Simulation summary

## NbTi2O6 [C222]
DFT (PBEsol) results
volume per atom: 21.0 Å3/atom

## cubic CuNi7 [Fm-3m, no. 225]
EAM (force field) results
G_Hill: 84.22 GPa
VRH-averaged elastic modulus E: 217.7 GPa
stiffness matrix element C11: 239.2 GPa
stiffness matrix element C12: 142.4 GPa
stiffness matrix element C44: 122.0 GPa
Poisson's ratio (Voigt–Reuss–Hill average): 0.292

## 1T-hafnium(IV) sulfide
GW (G0W0 from PBE) results
computed band gap: 1.81 eV
observed: band gap 1.9 eV

## cubic caesium lead fluoride [Pm-3m, no. 221], -0.75% equibiaxial strain in (001)
DFT (PBE) results
volume per atom: 23.3 Å3/atom
observed: unstrained CsPbF3 (Pm-3m): volume 22.12 Å³/atom (diffraction)

## rhombohedral Ba3PtVO6 [R-3c, no. 167]
PBE+U results
cell length a: 10.16 Å
lattice parameter c: 11.72 Å

## tetragonal Ag3CrO3 [P42/mnm, no. 136]
PBE+U results
largest atomic spin magnetic moment: 2.920 μB

## Hg2PbP2 [P-4m2]
DFT (PBE) results
volume per atom: 24.1 Å3/atom

## sodium tetrachlorobismuthate (NaBiCl4), nanosheet
DFT (PBEsol) results
computed band gap: 2.79 eV

## rhombohedral SrHfO2F2 [R3m, no. 160]
SevenNet-l3i5 (machine-learned potential) results
stiffness matrix element C44: 70.24 GPa
Poisson's ratio (Voigt–Reuss–Hill average): 0.321
v_L (polycrystal): 5.197 km/s
aggregate shear-wave velocity V_S: 2.667 km/s
Debye temperature from elastic constants: 372.9 K

## orthorhombic Zn2SSe [Pmn21, no. 31], -0.8% equibiaxial strain in (010)
HSE06@PBE results
computed band gap: 2.65 eV

## In4AlSbAs4 [Cm]
SevenNet-l3i5 (machine-learned potential) results
B_0: 50 GPa

## orthorhombic Zn4S2SeTe [Pmm2, no. 25], -2% equibiaxial strain in (010)
DFT (PBEsol) results
cell length a: 3.900 Å
b lattice parameter: 4.044 Å
lattice parameter c: 10.91 Å
crystal density: 5.137 g/cm³
average nearest-neighbour interatomic distance: 2.379 Å
shortest Se–neighbor distance in the first coordination shell: 2.414 Å